DFT results

We ran vdW-DF-cx on Hf2TaCN (space group No. 160) (at the lattice parameters of Hf2ZrCN) and found that its average DOS within approximately ±0.2 eV of the Fermi level is 0.243 states/eV per atom.
We ran DFT-PBEsol on BaIrPdO6 (space group No. 149) (-1.6% (0001) biaxial strain) (remark: doubtful: two programs disagree under PBEsol) and found that its average DOS within approximately ±0.2 eV of the Fermi level is 0.407 states/eV per atom.
When ZrTaNbRu3 (space group No. 99) is calculated with r2SCAN+rVV10, the average DOS within approximately ±0.2 eV of the Fermi level is 0.839 states/eV per atom.
When Co2FeAl (space group Fm-3m) (+0.75% uniaxial strain along [111]) is calculated with DFT-HSE06, the average DOS within approximately ±0.2 eV of the Fermi level is 0.487 states/eV per atom, the spin polarization ratio near the Fermi energy is -43.79 %, the maximum atom-resolved spin moment is 3.182 μB, the energy relative to the unstrained structure is 0.438 meV/atom and the uniaxial tensile stress (negative in compression) is 1.782 GPa. In the lab, CoFe0.5Al0.5 (Pm-3m) shows an ordered moment of 2.68 μB (film, 10 nm, for Fe, 300 K, XMCD sum rules).